## VMo3As (P4/nmm)
r2SCAN results
atomic volume: 15 Å^3/atom

## ordered W₀.₅Mo₀.₅O₃ (R3)
r2SCAN+U results
heat of formation: -2.0 eV atom⁻¹

## NiSrGe (Pnma)
r2SCAN results
atomic volume: 23 Å^3/atom
experiment: volume = 22.71 Å³/atom (293 K, diffraction)

## AlMgLaS₄ (Ama2)
a hybrid's calculation of manganese's light (HSE06 ΔSCF on r2SCAN+U's structure, scaled to measurement) results
emission energy E_em of Mn²⁺: 1.81 eV

## EuLi₂S₂ (P3̄m1)
r2SCAN, with faces that a learned potential relaxed and DFT didn't results
formation energy of a 5 nm nanoparticle from MLIP-relaxed slabs (no DFT relaxation): -1.778 eV atom⁻¹

## WSe₂ doped to 10^20.25 cm⁻³ with niobium and grown at 600 °C with the anion chemical potential a fraction 0.15 of the way from the anion-poor to the anion-rich limit
VASP (PBEsol with hybrid band edges) results
log10 p (cm^-3): 19.90
acceptor binding energy: 0.139 eV
supersaturation in energy terms: -0.0152 eV

## SnSr (010) surface (Cmcm)
r2SCAN results
E_surf: 0.4 J/m2

## TlBiAs₂O₈ (I4̄m2)
r2SCAN+rVV10 results
calculated bandgap energy: 1.6 eV